Computed values

* CaCu4P2 (R-3m): SOGGA calculated band gap Eg 0.00 eV
* GaAlSe3 (Cc): evGW0@PBEsol calculated band gap Eg 2.66 eV
* Ga₂Te₂S₃ (C2/m, monoclinic): HSE06+D3(BJ) CBM effective mass 0.36 m_e
* CuCeSi (P6₃/mmc, hexagonal): PBEsol+U volume per atom 19.1 A^3/atom [experiment: volume = 20.44 Å³/atom (diffraction)]
* H₃OCl (R3m, rhombohedral): LDA (remark: doubtful: it relaxed to a cell whose proportions differ from the given one's by over 8%) highest Gamma-point phonon wavenumber of the calculated cell 2862 cm^-1
* AlAg₂La (Fm3̄m, cubic): PBEsol volume per atom 21.3 A^3/atom
* CdZnSrF₆ (P312, trigonal), biaxial ε∥ = +1%, (0001) plane: r2SCAN ε⊥ (normal to the (0001) plane) -1.633 %
* NbIr3 (Pm-3m), +1.5% biaxial strain in the (001) plane: HSE06 average DOS within approximately ±0.2 eV of the Fermi level 0.245 states/eV per atom, ⟨vF⟩ 7.998 10⁵ m/s, E(ε) − E(0) 13.07 meV per atom, avg. in-plane stress (+ = tension) 9.246 GPa
* BiInMg (F4̄3m, cubic): PET-OMat-S (machine-learned potential) volume per atom 30.2 A^3/atom
* Sn₂RhRuBa₂ (P4̄m2, tetragonal): AM05+SOC average DOS within approximately ±0.2 eV of the Fermi level 0.699 states/eV per atom
* Zn₃Be₃Se₅Te (P3m1, trigonal): PBEsol (remark: doubtful) average ε∞ 6.988, direction-averaged n(0) 2.643
* NaRhSe2 (R-3m): TM CBM effective mass 0.29 m_e
* GaSbSSe3 (P1): HSE06 bulk modulus 15 GPa
* PbB2HfO6 (R-3): HSE06 lattice constant a 5.052 Å, lattice parameter c 16.83 Å, volumetric mass density 6.739 g/cm3, average nearest-neighbor distance ⟨dNN⟩ 1.567 Å
* Zr₃Sc (P4/mmm, tetragonal): r2SCAN volumetric mass density 5.589 g/cm3, average nearest-neighbor distance ⟨dNN⟩ 3.174 Å, lattice constant a 3.174 Å, lattice parameter c 9.398 Å, ⟨d⟩ from the Sc site to its 12 NNs 3.260 Å
* ordered Ba₀.₅Sr₀.₅Bi₅ (C2/m, monoclinic): PET-OMat-S (machine-learned potential) (remark: doubtful: it relaxed to a cell whose proportions differ from the given one's by over 8%) volume per atom 34.6 A^3/atom
* NiSrF₆ (R3̄m, rhombohedral): PBEsol volume per atom 12.1 A^3/atom [experiment: volume = 12.02 Å³/atom (diffraction)]
* ZnPtSr₂N (P4/mmm, tetragonal): AM05 calculated band gap Eg 0.00 eV
* ordered Ga₁.₅Al₀.₅NSb (Pmm2, orthorhombic): r2SCAN (remark: without LO-TO splitting) highest optical phonon frequency at Γ 708 cm^-1
* zinc-blende AlAs (F-43m), +2% biaxial strain in the (111) plane, other dimensions held: PBEsol (remark: without LO-TO splitting) highest optical phonon frequency at Γ 341 cm^-1 [experiment: unstrained AlAs (zinc blende, F-43m): highest zone-centre phonon = 363 cm⁻¹ (Raman)]
* InTlNa₂Br₄ (P2/m, monoclinic), -1.5% uniaxial deformation along [100]: MACE-MPA-0 (machine-learned potential) volume per atom 33.0 A^3/atom
* Pd3Sn (R-3m): r2SCAN volume per atom 16.0 A^3/atom [experiment: Pd3Sn (Pm-3m): volume = 15.71 Å³/atom (diffraction)]
* AuLaSb₂ (P4/nmm, tetragonal): PBEsol (remark: without LO-TO splitting) highest optical phonon frequency at Γ 158 cm^-1
* AgHg2InSe2S2 (Fmm2): HSE06 formation energy -0.40 eV/atom